BiRe2O6 in C2/c; r2SCAN+rVV10; volume: 12.0 Å³ per atom
monoclinic Ba3PtZrSe2S4 in Cc, no. 9; r²SCAN; volume: 27.6 Å³ per atom
ZnO2 in Pnnm; r²SCAN; volume: 9.8 Å³ per atom
orthorhombic KNaBaCu4O8 in Pmmn, no. 59; r2SCAN+U; volume: 15.5 Å³ per atom
double perovskite La2MgSnO6; r²SCAN; volume: 13.0 Å³ per atom
Ca2SiSe4 in Pnma; HSEsol; volume: 27.7 Å³ per atom
tetragonal potassium vanadium oxide KVO3 in P4mm, no. 99; r2SCAN+rVV10; volume: 12.9 Å³ per atom; vs measured: KVO3 (Pbcm): volume = 15.87 Å³/atom (diffraction)
α-VO(SO4) in P4/n; r2SCAN+rVV10; volume: 10.7 Å³ per atom; vs measured: volume = 11.48 Å³/atom (diffraction)